DFT results

crystal & symmetry & case & method & remark & result & lab value \\
\hline
ordered WSe$_{0.5}$Te$_{1.5}$ & P3m1 & arsenic substituting for tellurium ($\mathrm{As_{Te}}$) (site 1 of 3), doped with 16.7% arsenic & rVV10 & - & average distance from the impurity site to the 3 nearest atoms 2.567 angstrom; change in average atomic volume -3.477 % & - \\
Ba4Zr2SnPbO12 & I4/mmm & - & PBE & - & theoretical E$_{gap}$ 1.23 eV & - \\
HfZrTi$_2$W$_8$ & P3m1 & - & PBE & - & density of states within about 0.4 eV of the Fermi energy 0.583 states/eV per atom & - \\
TiWGe$_2$Si$_2$ & F222 & (110) surface, film thickness 4.1 Å & PBEsol & - & specific surface energy 1.97 J m-2 & - \\
chalcopyrite CuGaSe2 & I-42d & (110) surface, 8.0 Å film & PBE+D3 & - & theoretical E$_g$^dir 0.990 eV & bulk CuGaSe2 (chalcopyrite, I-42d): band gap = 1.7 eV (direct) \\
ordered Mg$_{0.5}$Zn$_{0.5}$Br$_2$ & C2/m & freestanding sheet, 2 ML & PBE+D3(BJ) & - & E$_{vac}$ − E$_{CBM}$ 3.64 eV & - \\
Y$_2$NP & R$\bar{3}$m & barium substituting for yttrium ($\mathrm{Ba_{Y}}$), 1-in-14 replacement & PBEsol & - & density of states within about 0.4 eV of the Fermi energy 0.198 states/eV per atom & - \\
MnBi$_2$Te$_4$ & - & freestanding sheet & PBEsol+U & - & ionization potential 5.03 eV & - \\
YSc$_3$AlGaN$_6$ & C2 & - & PBE & - & density 4.857 g/cc; mean nearest-neighbor separation 2.116 angstrom; unit-cell edge length a 5.426 angstrom; b 9.761 angstrom; c lattice constant 5.438 angstrom; lattice parameter β (conventional cell) 106.2 deg & - \\
Al2In2GaAs5 & Pm & - & PBE & doubtful: it includes the strain energy of another functional's geometry & formation energy from the elements -0.32 eV/atom & - \\
SiGe7 & Cm & neutral Ge vacancy (site 5 of 7), 32-atom cell, Ge-rich & PET-OMAD-S (machine-learned potential) & - & defect formation enthalpy ΔH$_f$ 2.27 eV & - \\
CoAlO$_3$ & R$\bar{3}$ & (0001) surface, film thickness 4.3 Å & TPSS & - & theoretical E$_{gap}$ 1.40 eV & - \\
RhNiAs & P4/nmm & neutral arsenic on the nickel site ($\mathrm{As_{Ni}}$), 24-atom supercell & PBEsol & - & density of states within about 0.4 eV of the Fermi energy 0.389 states/eV per atom & - \\
alpha-Cr$_2$O$_3$ & - & neutral vacancy on the chromium sublattice ($\mathrm{V_{Cr}}$), 40-atom supercell & PBEsol & - & cell spin magnetic moment 0.000 μB; maximum local spin moment 2.171 μB & - \\
rhombohedral Sb$_2$Se$_3$ & - & freestanding sheet, 1 ML & PET-MAD-S 1.6 (machine-learned potential) & doubtful: it includes the strain energy of another functional's geometry & formation energy from the elements -0.25 eV/atom & - \\
tellurite (TeO$_2$) & - & freestanding sheet, 1 ML & PBEsol+D3(BJ) & - & orientationally averaged effective hole mass (harmonic average) 0.675 m_e & - \\
InAl$_2$PAs$_2$ & Imm2 & (100) surface, film thickness 4.1 Å & HSE06@PBE & - & theoretical E$_{gap}$ 2.58 eV & - \\
VNbO4 & Imm2 & - & PBEsol & - & formation energy from the elements -2.50 eV/atom & - \\
AlIn$_2$GaO$_6$ & P$\bar{6}$m2 & zinc substituting for indium ($\mathrm{Zn_{In}}$), 1-in-6 replacement & PBE & - & unit-cell edge length a 3.309 angstrom; c lattice constant 12.07 angstrom; average distance from the impurity site to the 6 nearest atoms 2.145 angstrom; change in average atomic volume -1.355 % & - \\
CsCl-type MgRh & Pm$\bar{3}$m & (110) surface, film thickness 8.7 Å & MACE-MPA-0 (machine-learned potential) & - & specific surface energy 1.47 J m-2 & - \\
GaAlAs2 & P3m1 & (11-20) surface, 10.0 Å film & PBE & - & ionization potential 5.26 eV & - \\
W2NiCuAl4 & P4/mmm & Nb substituting for W (next to 8 Al and 4 Cu), 25% Nb & AM05 & - & density of states within about 0.4 eV of the Fermi energy 0.738 states/eV per atom & - \\
Si5C & I-4m2 & - & PBEsol & - & density of states within about 0.4 eV of the Fermi energy 0.106 states/eV per atom & - \\
InGaAlAsSb$_2$ & C222 & - & MACE-MPA-0 (machine-learned potential) & - & K$_0$ 50 GPa & - \\
beta-SnF2 & P212121 & (001) surface, 16.5 Å film & PBEsol & doubtful: the cells may differ in a second way, such as a distortion that only some of them made, so their differences needn't come from the stated change & specific surface energy 0.19 J m-2 & - \\
YScAl$_2$O$_6$ & R32 & - & MACE-MPA-0 (machine-learned potential) & doubtful: the cell and its end members may not have kept one structure & enthalpy of mixing ΔH$_{mix}$ from the R$\bar{3}$c end members YAlO$_3$ and ScAlO$_3$ 14.75 meV/atom & - \\
WMo2Si6 & C222 & neutral Si-on-W antisite, 36-atom cell, from the pure elements & LDA & doubtful: it includes the strain energy of another functional's geometry & defect formation enthalpy ΔH$_f$ 4.38 eV & - \\
Mg$_2$ZnCd$_3$SSe$_5$ & P3m1 & - & HSE06 & doubtful: it includes the strain energy of another functional's geometry & enthalpy of mixing ΔH$_{mix}$ from the P3m1 end members Mg$_2$Zn$_4$SSe$_5$ and Mg$_2$Cd$_4$SSe$_5$ 18.81 meV/atom & - \\
ordered PbS$_{0.5}$Se$_{0.5}$ & P4mm & (110) surface, film thickness 18.4 Å & HSE06@PBE & - & theoretical E$_g$^dir 1.436 eV & bulk PbS0.5Se0.5 (alloy, Fm-3m): band gap = 0.33 eV (300 K) \\
NaCrSe$_2$ & R$\bar{3}$m & cadmium substituting for sodium ($\mathrm{Cd_{Na}}$), 1-in-7 replacement & r2SCAN & - & unit-cell edge length a 3.777 angstrom; c lattice constant 20.05 angstrom; average distance from the impurity site to the 6 nearest atoms 2.904 angstrom; change in average atomic volume -0.025 % & - \\
tavorite LiHFePO$_5$ & - & - & PBE & not the ground state; doubtful & theoretical largest energy gap near the Fermi level 0.388 eV; theoretical gap between the highest occupied and lowest unoccupied levels 0.388 eV & - \\
Cd8SSeTe6 & Pmm2 & neutral Te vacancy (site 1 of 3), 32-atom cell, from the pure elements & PET-OMat-S+D3(BJ) (machine-learned potential) & - & defect formation enthalpy ΔH$_f$ 2.38 eV & - \\